First-principles data

* TiGe₂ [Cmcm]: PBEsol volume 16 Å³/atom; vs experiment: TiGe2 (Fddd): volume 15.97 Å³/atom (diffraction)
* AuCuO₄F₂, nanosheet: HSE06 computed smallest direct gap 2.137 eV